ordered Al0.5In1.5O3 (space group R3) by SevenNet-0 (machine-learned potential) => c44 59.82 GPa, polycrystalline Poisson's ratio ν (Hill average) 0.323, polycrystalline longitudinal elastic wave velocity vl 6.167 km s⁻¹, polycrystalline transverse sound velocity 3.151 km s⁻¹, ΘD (elastic) 458.9 K
Ni2Pt3CoFe2 (space group Pmm2), +2.25% [001]/[010] shear strain by MACE-MPA-0 (machine-learned potential) => strain energy per atom 2.520 meV per atom, shear stress τ 2.713 GPa
Ba4Ta2O9 (space group P63/m), +2.4% biaxial strain in the (0001) plane by GGA-PBEsol => softest optical mode frequency at q = 0 (negative if unstable) 31.99 cm⁻¹
A-type Y2O3 (space group P-3m1) by GW (G0W0@PBE) => calculated Eg 5.77 eV [expt.: Y2O3 (cubic, Ia-3): band gap 5.6 eV]
SnHgSeTe (space group P4/mmm) by r²SCAN => near-Fermi-level density of states (DOS, window half-width ≈ 0.2 eV) 0.318 states/eV per atom, mean Fermi speed 7.601 10⁵ m/s
In2LiNaSe4 (space group C222_1) by BLYP => effective mass of electrons 0.24 m0
NiPdPt2Ge4 (space group Pm) by WC => formation energy -0.42 eV atom⁻¹
ordered Cd0.5Hg0.5Te (space group P3m1) by GGA-PBEsol => atomic volume 34.4 Å^3/atom
Ga2PtMn (space group Fm-3m), with the lattice vectors of MnCoGa2 by GGA-PBEsol => magnetic moment per atom 0.00 μ_B/atom
MgNa (space group Pmmn) by GGA-PBEsol => softest optical mode frequency at q = 0 (negative if unstable) 70.50 cm⁻¹
MnCd2S2Se (space group P3m1), with the lattice vectors of Cd2ZnS2Se by GGA-PBE => calculated Eg 0.34 eV
NbRuSr2O6 (space group P4/mmm), uniaxial strain ε = +1% along [110] by PW91 => magnetic moment per atom 0.12 μ_B/atom
tungsten trioxide (space group Pm-3m), under biaxial strain of -1.5% in the (001) plane by BLYP (remark: without LO-TO splitting) => highest Γ-point phonon frequency 617 cm⁻¹
Cd3ZnS3Se (space group Pm), +1.5% uniaxial strain along [010] by LDA => atomic volume 23.2 Å^3/atom
PbGe2SiSe5 (space group Cm) by MACE-MPA-0 (machine-learned potential) => atomic volume 25.8 Å^3/atom
Pb3C2Ge (space group P3m1), pressure: 6 GPa by GGA-PBEsol => atomic volume 20.3 Å^3/atom
ordered WS0.5Se1.5, atomically thin sheet, uniaxial strain of +1% in the sheet plane, transverse to the shortest primitive vector by PW91 => effective mass of electrons 0.33 m0
AlB3P4 (space group Imm2) by HSE06@PBE => calculated Eg 1.32 eV
Zn2AsBr (space group R3m) by HSEsol => calculated Eg 0.26 eV
InSc2YN4 (space group R3m) by PET-MAD-S 1.6 (machine-learned potential) => Voigt–Reuss–Hill shear modulus 119.1 GPa, E_Hill 291.6 GPa, c11 353.1 GPa, c12 93.70 GPa, c13 81.12 GPa, c33 367.4 GPa
δ-niobium nitride by GGA-PBEsol (remark: doubtful) => near-Fermi-level density of states (DOS, window half-width ≈ 0.2 eV) 0.436 states/eV per atom
baddeleyite-type TiO2 (space group P21/c), at 16 GPa by GGA-PBE => calculated Eg 2.23 eV [expt.: TiO2 (anatase, I41/amd) at ambient pressure: band gap 3.2 eV]
Sr2Ca2Co3F14 (space group P-62m) by PBE+U => magnetic moment per atom 0.14 μ_B/atom
ordered Si0.5Ge2.5N4 (space group I-4), under biaxial strain of +0.75% in the (001) plane by LAK => calculated min. direct gap 2.933 eV
GaAlPAs (space group Pmc2_1), +1.2% [001]/[010] shear strain by GGA-PBEsol => mean distance to the closest neighbouring atom 2.386 Å, minimum first-shell coordination distance d_min of As 2.437 Å, distance from As to its farthest first-shell neighbor 2.453 Å
Sc7InN8 (space group P2/m) by GGA-PBE => minimum first-shell coordination distance d_min of Sc 2.215 Å, distance from Sc to its farthest first-shell neighbor 2.287 Å
Cd3SSeTe (space group P3m1) by r²SCAN => calculated min. direct gap 0.419 eV
ZrTi3V2N6 (space group Pmm2), -1.6% biaxial strain in the (001) plane by PET-MAD-S 1.6 (machine-learned potential) => strain energy per atom 7.716 meV per atom, average of the two in-plane principal stresses (tension taken as positive) -8.130 GPa
Zr2Si3C3Sn2 (space group P3m1) by rev-vdW-DF2 => near-Fermi-level density of states (DOS, window half-width ≈ 0.2 eV) 0.530 states/eV per atom
orthorhombic dinickel germanide by GGA-PBE => atomic volume 12.0 Å^3/atom
WTaO4 (space group Cmmm) by rSCAN => calculated Eg 0.00 eV
wurtzite magnesium telluride (space group P6_3mc), under biaxial strain of +1.5% in the (0001) plane by GGA-PBE => lattice strain Δd/d0 of the (0001) planes -1.235 %